compound; space group; case; experiment; method; remark; electron affinity [eV]
monoclinic ordered Mg0.5Zn0.5O(010) surface; Cm; t_film = 4.9 Å; -; GGA-PBEsol; -; 3.51
trigonal CaGaGeH(11-20) surface; P3m1; t_film = 8.3 Å; -; r2SCAN meta-GGA; -; 3.49
InTe; R3m; sheet, 1 layer; -; HSE06@PBE; -; 3.58
CdHgBe2S4; P3m1; (11-20) surface, 7.5 Å film; -; PBE0@PBE; -; 3.33
rhombohedral ordered Hg0.4Zn0.6S(11-20) surface; R3m; t_film = 7.8 Å; -; rVV10; -; 4.51
ferroelectric orthorhombic HfO2(100) surface; -; t_film = 7.8 Å; HfO2 (phase not stated): electron affinity 2.5 eV; vdW-DF-cx; -; 3.04
Si4H; -; sheet, with Br for the outermost H; -; GGA-PBEsol; -; 4.59
rhombohedral ordered AlP0.5Sb0.5(11-20) surface; R3m; t_film = 8.3 Å; -; PBE+D3; -; 4.12
Bi2Sb4Se3Te6; -; 2D form; -; AM05; -; 4.35
monoclinic MoSSe3W; Cm; 2D form, layer number N = 1; -; HSE06@PBE; doubtful; 3.31
beta-Ga2O3(100) surface; -; t_film = 11.9 Å; electron affinity 4 eV (single crystal, (100) face, photoemission spectroscopy); GGA-PBEsol; -; 4.82
chalcopyrite As2CdGe(110) surface; I-42d; t_film = 4.2 Å; -; MS2; -; 4.35